Calculated properties

Fe3Co4Sn2 [P-3m1] by optB86b-vdW => magnetic moment per atom 1.45 μB/atom
Y₃CoInS₇ [P6₃, hexagonal] by HLE16 => magnetic moment per atom 0.25 μB/atom
Ta₄Co [I4/m, tetragonal] by PBEsol (remark: doubtful: it relaxed to a cell whose proportions differ from the given one's by over 8%) => magnetic moment per atom 0.02 μB/atom
MnRh2Al4 [R-3m], on the lattice of MnCo2Al4 by PBEsol => magnetic moment per atom 0.41 μB/atom
CeFe₂Al₃ [P6/mmm, hexagonal] by LDA+SOC (remark: not the ground state) => magnetic moment per atom 0.28 μB/atom
LaMnGe [P4/nmm], -1% uniaxial strain along [001] by LDA => magnetic moment per atom 0.49 μB/atom
CrCu2ZnN [P4/mmm], -3% biaxial strain in the (001) plane by HSE06 => magnetic moment per atom 0.63 μB/atom
VPtSe₄ [C2/m, monoclinic] by HSE06 => magnetic moment per atom 0.22 μB/atom
Mn₂IrCo₂PdGa₂ [P4̄m2, tetragonal], +2.4% biaxial strain in the (001) plane, other dimensions held by PBEsol => magnetic moment per atom 1.14 μB/atom
Fe3Ni2 [P4/mmm], +0.8% uniaxial strain along [100] by HSE06 => magnetic moment per atom 2.09 μB/atom [observed: unstrained Fe0.6Ni0.4 (alloy, Fm-3m): saturation moment per atom 1.8 μB (experimental value quoted from Swartzendruber et al.)]
Heusler MnCo2Si [Fm-3m], -1.2% biaxial strain in the (001) plane by r²SCAN => magnetic moment per atom 1.25 μB/atom [observed: unstrained MnCo2Si (Fm-3m): saturation moment per atom 1.27 μB]
Fe₃Al₅ [Cmmm, orthorhombic] by BEEF-vdW (remark: doubtful) => magnetic moment per atom 0.14 μB/atom